Calculated properties

Formula; Symmetry; Case; Functional; Remark; Result; measured
Sc2Zr2CoNiZn2; I4mm, no. 107; at 4 GPa; DFT (r2SCAN); -; "a-axis length 4.502 angstrom; c-axis lattice parameter 13.01 angstrom; ρ_calc 6.557 g/cm³; average nearest-neighbor distance ⟨dNN⟩ 2.720 angstrom; shortest Ni–neighbor distance in the first coordination shell 2.700 angstrom; longest Ni–neighbour distance in the first coordination sphere 2.747 angstrom"; -
trigonal selenium; -; -; r2SCAN+D3(BJ); doubtful: two programs disagree under rev-vdW-DF2; a-axis length 4.316 angstrom; a = 4.368, c = 4.958 Å (trigonal chain structure, x-ray diffraction)
BiSb3S6; Cm, no. 8; at 0.5 GPa; rVV10; -; "a-axis length 19.97 angstrom; b-axis lattice constant 3.969 angstrom; c-axis lattice parameter 6.994 angstrom; ρ_calc 4.899 g/cm³; average nearest-neighbor distance ⟨dNN⟩ 2.676 angstrom; shortest Bi–neighbor distance in the first coordination shell 2.805 angstrom"; -
GaBAs2; P-4m2, no. 115; at 9 GPa; DFT (r2SCAN); -; "a-axis length 3.562 angstrom; c-axis lattice parameter 5.242 angstrom; ρ_calc 5.751 g/cm³; average nearest-neighbor distance ⟨dNN⟩ 2.159 angstrom; shortest B–neighbor distance in the first coordination shell 2.102 angstrom; longest B–neighbour distance in the first coordination sphere 2.102 angstrom"; -
Ti2Sn intermetallic; I4/mmm, no. 139; -; DFT (r2SCAN); -; "a-axis length 3.471 angstrom; c-axis lattice parameter 9.076 angstrom; ρ_calc 6.513 g/cm³; average nearest-neighbor distance ⟨dNN⟩ 2.867 angstrom; shortest Sn–neighbor distance in the first coordination shell 2.900 angstrom; longest Sn–neighbour distance in the first coordination sphere 2.993 angstrom"; -
scandium zinc tin oxide (Sc2ZnSnO6); R3, no. 146; +2% uniaxial strain along [0001]; DFT (r2SCAN); -; "a-axis length 5.280 angstrom; c-axis lattice parameter 14.55 angstrom; ρ_calc 5.245 g/cm³; average nearest-neighbor distance ⟨dNN⟩ 2.036 angstrom; shortest Sn–neighbor distance in the first coordination shell 2.031 angstrom; longest Sn–neighbour distance in the first coordination sphere 2.139 angstrom"; -
yttrium scandium aluminum nitride (YSc2AlN4); Cmmm, no. 65; +2.4% biaxial strain in the (010) plane; DFT (r2SCAN); -; "a-axis length 6.495 angstrom; b-axis lattice constant 8.887 angstrom; c-axis lattice parameter 3.260 angstrom; ρ_calc 4.622 g/cm³; average nearest-neighbor distance ⟨dNN⟩ 2.192 angstrom; shortest Sc–neighbor distance in the first coordination shell 2.225 angstrom"; -
NbCuZn2 intermetallic; Cmmm, no. 65; -; DFT (r2SCAN); -; "a-axis length 3.977 angstrom; b-axis lattice constant 3.984 angstrom; c-axis lattice parameter 7.146 angstrom; ρ_calc 8.425 g/cm³; average nearest-neighbor distance ⟨dNN⟩ 2.601 angstrom; mean interatomic distance between copper and its 12 nearest neighbouring atoms 2.625 angstrom"; -
cesium sodium lithium arsenide (CsNaLiAs); R3m, no. 160; -; hybrid DFT (HSE06); -; "a-axis length 4.768 angstrom; c-axis lattice parameter 19.99 angstrom; ρ_calc 3.009 g/cm³; average nearest-neighbor distance ⟨dNN⟩ 2.981 angstrom"; -
cesium scandium aluminum telluride (Cs2ScAlTe4); C2, no. 5; -; DFT (r2SCAN); -; "a-axis length 8.454 angstrom; b-axis lattice constant 13.62 angstrom; c-axis lattice parameter 6.628 angstrom; ρ_calc 4.016 g/cm³; average nearest-neighbor distance ⟨dNN⟩ 2.996 angstrom; interaxial angle β in the conventional cell 113.2 degrees"; -
L12 CrNi3; -; -; DFT (r2SCAN); -; "a-axis length 3.528 angstrom; ρ_calc 8.627 g/cm³; average nearest-neighbor distance ⟨dNN⟩ 2.494 angstrom; mean interatomic distance between nickel and its 12 nearest neighbouring atoms 2.494 angstrom"; -
strontium nickel arsenide (SrNi2As2); I4/mmm, no. 139; -; DFT (PBEsol); -; "a-axis length 4.110 angstrom; c-axis lattice parameter 10.14 angstrom; ρ_calc 6.880 g/cm³; average nearest-neighbor distance ⟨dNN⟩ 2.524 angstrom; shortest Sr–neighbor distance in the first coordination shell 3.226 angstrom; longest Sr–neighbour distance in the first coordination sphere 4.110 angstrom"; a = 4.148, c = 10.231 Å (ThCr2Si2-type collapsed tetragonal, single crystal, 300 K, single-crystal XRD)
Sn3Ge4C3; Cm, no. 8; -; DFT (r2SCAN); doubtful: the k-mesh, or the interpolation on it, may be too coarse; "a-axis length 21.38 angstrom; b-axis lattice constant 3.319 angstrom; avg. NN distance (Ge) 2.107 angstrom"; -
TiNbNi2Zn2 intermetallic; P-3m1, no. 164; -; DFT (r2SCAN); -; "a-axis length 4.254 angstrom; c-axis lattice parameter 5.114 angstrom; ρ_calc 8.057 g/cm³; average nearest-neighbor distance ⟨dNN⟩ 2.490 angstrom; shortest Ti–neighbor distance in the first coordination shell 2.557 angstrom; longest Ti–neighbour distance in the first coordination sphere 2.779 angstrom"; -
scandium lead titanium oxide (Sc2PbTiO6); R3, no. 146; -; DFT (r2SCAN); -; "a-axis length 5.437 angstrom; c-axis lattice parameter 14.58 angstrom; ρ_calc 5.885 g/cm³; average nearest-neighbor distance ⟨dNN⟩ 2.039 angstrom"; -
Si3Ge2Sn; I-4m2; +1.2% uniaxial strain along [001]; DFT (r2SCAN); -; "a-axis length 4.006 angstrom; c-axis lattice parameter 17.35 angstrom; ρ_calc 4.153 g/cm³; average nearest-neighbor distance ⟨dNN⟩ 2.441 angstrom; shortest Sn–neighbor distance in the first coordination shell 2.595 angstrom; longest Sn–neighbour distance in the first coordination sphere 2.595 angstrom"; -